Simulation summary

According to GW (G0W0@r2SCAN), tetragonal CdGa₂Te₄ (I4̄2m) has a calculated band gap of 1.49 eV. At the r²SCAN level, orthorhombic BaTeO₃ (Pnma) shows a calculated band gap of 3.82 eV. When BaTeO3 (P21/m) is measured, the band gap is 3.7 eV (powder, diffuse reflectance). At the r²SCAN level, Ag2TiO3 (C2/m) shows a calculated band gap of 1.34 eV. At the HSE level, rhombohedral KScSeS (R3m) shows a calculated band gap of 2.41 eV. According to r²SCAN, SrBi2S4 (R-3m) has a calculated band gap of 1.60 eV. At the DD-r2SCANH with spin-orbit coupling level, orthorhombic Rb₂S₂ (Immm) shows a calculated band gap of 4.31 eV. According to DD-r2SCANH with spin-orbit coupling, K2PtTe2 (Immm) has a calculated band gap of 1.75 eV. At the HSE level, Sr3CaBr8 (Pm-3m) shows a calculated band gap of 5.11 eV. At the r²SCAN level, orthorhombic MgNiAs (Pnma) shows a calculated band gap of 0.00 eV. According to HSE, ilmenite CdSnO₃ has a calculated band gap of 2.84 eV. In the lab, it shows a band gap of 3.07 eV (ilmenite). At the r2SCAN+rVV10 level, orthorhombic ScIrSn (Pnma) shows a calculated band gap of 0.00 eV. At the r2SCAN+rVV10 level, orthorhombic C₂ON₂ (Cmcm) shows a calculated band gap of 2.43 eV.